Formula & Space group & System & Method & Volume per atom [Å3/atom] & experiment \\
\hline
ZnSc11W12O48 & P1 & - & r2SCANh & 11 & - \\
ScHf5N4 & C2/m & - & r2SCAN+rVV10 & 14 & - \\
Zr2Co2Zn & Immm & - & r2SCAN & 16 & - \\
CuC6O2NH4 & P21/c & - & r2SCAN+rVV10 & 10 & - \\
beta-WB & - & spin polarisation off & r2SCAN & 10 & WB (I41/amd): volume = 10.27 Å³/atom (diffraction) \\
TiRhCu2 & I4/mmm & - & r2SCAN+rVV10 & 13 & - \\
Ir5Be6Ga & Immm & - & r2SCAN & 11 & - \\
Pb2SiS6 & Ibam & - & r2SCAN+rVV10 & 28 & - \\
Ce2SbTe & P4/mmm & - & r2SCAN+rVV10 & 33 & - \\
Y2N & R-3m & - & r2SCAN & 21 & - \\
Mn5GeSi2 & Cmcm & - & r2SCAN & 13 & - \\
Ti3O4 & I4/mmm & - & r2SCAN & 10 & - \\
K3Au3Sb2 & R-3m & - & r2SCAN+rVV10 & 29 & volume = 29.83 Å³/atom (diffraction) \\
Sc2SbI2 & R-3m & - & r2SCAN+rVV10 & 30 & - \\
VO & Pmmn & - & HSE06 & 10 & VO (Fm-3m): volume = 8.74 Å³/atom (diffraction) \\
Ca3ReO6 & P21/c & - & r2SCAN & 13 & - \\
gamma-MgAgSb & - & - & r2SCAN & 23 & MgAgSb (I-4c2): volume = 22.27 Å³/atom (diffraction) \\
AlCr2O6 & P321 & - & r2SCAN & 9 & - \\
Ba2GeAs2 & P21/c & - & r2SCAN+rVV10 & 31 & - \\
zinc-blende InP & F-43m & - & r2SCAN & 26 & volume = 25.41 Å³/atom (diffraction) \\
D019 Mg0.25Cd0.75 & P63/mmc & - & r2SCAN & 21 & volume = 21.22 Å³/atom (diffraction) \\
BiO2 & C2/c & no spin & r2SCAN & 14 & BiO2 (C2/c): volume = 13.98 Å³/atom (diffraction) \\
V5C2 & C2/m & - & r2SCAN & 11 & - \\
Li6Ag2Sn & R-3m & - & PBEsol & 16 & - \\
Nb4InC2 & Cmcm & - & r2SCAN & 15 & - \\
Au2Sn3 & Pnma & - & r2SCAN+rVV10 & 24 & - \\
Bi2In3S7 & C2/m & - & r2SCAN+rVV10 & 25 & - \\
LiTi4N4 & I4/m & - & r2SCAN & 11 & - \\
SrBi5O9 & P1 & - & r2SCAN+rVV10 & 17 & - \\
Li & Im-3m & spin polarisation off & r2SCAN+rVV10 & 21 & Li (Im-3m): volume = 21.05 Å³/atom (20 K, diffraction) \\
Mo2NiAs & C2/m & - & r2SCAN & 14 & - \\
ZrMoO4 & I41/amd & - & vdW-DF-cx & 10 & - \\